{"formula": "MgSnO₂", "sg": "Pm, No. 6", "case": "indium replacing tin (InSn) (site 2 of 3), 1 out of 6", "xc": "mBJ", "remark": "doubtful", "computed maximum bandgap in the neighbourhood of the Fermi energy [eV]": 0.941}
{"formula": "Sc₂GaAlO₆", "sg": "Cm, No. 8", "xc": "r²SCANh", "computed maximum bandgap in the neighbourhood of the Fermi energy [eV]": 4.374, "computed HOMO-LUMO gap [eV]": 4.374}
{"formula": "Mg3SSeTe", "sg": "P3m1", "xc": "HSE06@PBE", "computed maximum bandgap in the neighbourhood of the Fermi energy [eV]": 2.176, "computed HOMO-LUMO gap [eV]": 2.176}
{"formula": "CsBe₂BO₃F₂", "sg": "R32, No. 155", "case": "chlorine replacing oxygen (ClO), 1 out of 12", "xc": "HSE03", "computed maximum bandgap in the neighbourhood of the Fermi energy [eV]": 6.505, "computed HOMO-LUMO gap [eV]": 0.478, "M_tot per cell [μ_B]": 1, "maximum atom-resolved spin moment [μ_B]": 0.140, "measured": "undoped CsBe2BO3F2 (R32): optical gap = 8.23 eV (UV absorption edge)"}